PtGe2 [#58], +1% biaxial strain in the (001) plane by r²SCAN -> near-Fermi-level density of states (DOS, window half-width ≈ 0.2 eV) 0.358 states/eV per atom, ΔE vs. the undeformed cell 2.669 meV per atom, mean in-plane stress σ∥ (positive = tensile) 2.527 GPa
YFe2Si2 [I4/mmm] by PBEsol -> calculated band gap 0.0 eV
Au3Cu5 [#65], +1.2% biaxial strain in the (001) plane by PBEsol -> near-Fermi-level density of states (DOS, window half-width ≈ 0.2 eV) 0.276 states/eV per atom, ΔE vs. the undeformed cell 1.674 meV per atom, mean in-plane stress σ∥ (positive = tensile) 1.517 GPa
SrAu2Al3 [#191] by PBEsol -> C33 198.8 GPa, C44 49.78 GPa, Poisson's ratio (Voigt–Reuss–Hill average) 0.275, vL (polycrystal) 4.385 km/s, transverse acoustic velocity vT in polycrystalline form 2.444 km/s, elastic Debye temperature θD 300.4 K
Ca2ZrTiO6 [#12] by r2SCAN+D3(BJ)-ATM -> lowest zone-center optical phonon frequency (negative if imaginary) 70.88 cm-1, mean clamped-ion dielectric constant 4.837, n∞ (orientational average) 2.199
RbGaH4 [#216], on the lattice of CsGaH4 by r²SCAN -> calculated Eg^dir 5.478 eV
LiAg2NbSeS3 [#8] by r²SCAN -> hole effective mass mh* harmonically averaged over directions 0.812 m_0, highest Γ-point phonon frequency of the simulation cell 438.8 cm-1, energy of mixing ΔE_mix (reference states: LiAg2NbSe4 and LiAg2NbS4, both in space group P-42m) -1.971 meV per atom
NaBaSF [#129] by PET-MAD-S 1.6 (machine-learned potential) -> V/N 23 Å³ per atom
CsKAg2ZrS4 [#3], +2.4% biaxial strain in the (010) plane by PBEsol -> lowest zone-center optical phonon frequency (negative if imaginary) 16.79 cm-1, mean clamped-ion dielectric constant 4.763, n∞ (orientational average) 2.182
Hf2NbRh6Zn3 [#71], -2.25% uniaxial strain along [010] by PBEsol -> near-Fermi-level density of states (DOS, window half-width ≈ 0.4 eV) 0.445 states/eV per atom, ΔE vs. the undeformed cell 2.272 meV per atom, uniaxial stress σ (positive in tension) -2.538 GPa
PbInFeF6 [#156] by PBEsol -> hole effective mass mh* harmonically averaged over directions 2.043 m_0, maximum spin magnetic moment on a single atom 3.940 Bohr magnetons
wurtzite InAs, -1% uniaxial strain along [11-20] by HSE06 -> calculated Eg^dir 0.415 eV, ΔE vs. the undeformed cell 0.728 meV per atom, uniaxial stress σ (positive in tension) -0.828 GPa; vs experiment: InAs (wurtzite, P63mc): band gap = 0.48 eV (nanostructure, 10 K, polarized photocurrent spectroscopy)